First-principles data

We ran EAM (force field) on trigonal WMoAl10 (P312, No. 149) (-1% biaxial strain parallel to (0001)) and found that its volume is 16.8 Å³/atom.
We ran AM05 on fcc Fe (Fm-3m) (remark: not the ground state; doubtful) and found that its longitudinal speed of sound in a polycrystal is 7.845 km/s, its transverse speed of sound in a polycrystal is 4.544 km/s and its elastic Debye temperature is 701.6 K. As measured, Fe (Im-3m) has a longitudinal speed of sound of 5960 m/s (298 K, Armco iron) and a transverse speed of sound of 3224 m/s (293 K, soft iron). As measured, Fe (α (bcc), Im-3m) has a Debye temperature of 470 K (ferromagnetic).
We ran PBE+D3(BJ) on monoclinic HfSeTe (P2/m, No. 10) (+2.4% strain along [100], no Poisson relaxation) and found that its energy relative to the unstrained cell is 1.891 meV/atom and its uniaxial stress, positive in tension is 0.935 GPa.
We ran PBE on Zn3SeTe2 (P3m1) and found that its volume is 27.5 Å³/atom.
When rhombohedral MgHgS2 (R3m, No. 160) is calculated with PET-OMAD-S (machine-learned potential) (remark: without LO-TO splitting), the highest zone-center phonon is 327 cm-1.
When trigonal Zr4Al2CN (P312, No. 149) is calculated with WC (remark: doubtful: it includes the strain energy of another functional's geometry), the formation energy is -0.99 eV/atom.
When tetragonal WMoO6 (P4/nmm, No. 129) (P4/nmm ordering, 100% unlike pairs) is calculated with r2SCAN, the volume is 14.1 Å³/atom.
We ran TPSS on NaH (Fm-3m) and found that its electron effective mass is 0.48 m_e.
When orthorhombic ScTi3N4 (Cmmm, No. 65) is calculated with AM05+U, the density of states within about 0.2 eV of the Fermi level is 0.358 states/eV per atom.
When Ba2ZrTiO6 (Fm-3m) (-1.5% uniaxial strain along [110]) is calculated with rigid-ion Morse (force field), the energy relative to the unstrained cell is 2.353 meV/atom and the uniaxial stress, positive in tension is -3.706 GPa.
We ran HSE03 on BaTiS3 (P63/mmc) and found that its theoretical smallest direct gap is 0.161 eV. In experiments on it, the band gap is 0.27 eV (lowest infrared absorption edge).
We ran PET-OMAD-S (machine-learned potential) on tetragonal BaPbZr2O6 (P4/mmm, No. 123) and found that its volume is 14.4 Å³/atom.
We ran r2SCAN on rhombohedral Si5CGe4 (R3m, No. 160) (uniaxial [0001] strain of +2%) and found that its mean transverse strain is -0.322 %.
We ran PBE on ZrGeSi2O8 (P2/m) (+2% biaxial strain in the (100) plane) and found that its hole mass (harmonic mean over directions) is 1.837 m_e, its energy relative to the unstrained cell is 9.287 meV/atom and its mean in-plane stress, positive in tension is 7.694 GPa.
We ran PBEsol on tetragonal TlAsO4 (I-4, No. 82) and found that its density is 5.287 g/cm³, its mean distance to the nearest neighbour is 1.791 Å, its lattice constant a is 5.819 Å, its lattice constant c is 6.369 Å and its mean distance from the Tl site to its 4 nearest neighbours is 2.151 Å.
When Pb2TiSnO6 (Pmm2) (on the lattice of Ba2TiSnO6) is calculated with revTPSS, the theoretical smallest direct gap is 1.898 eV.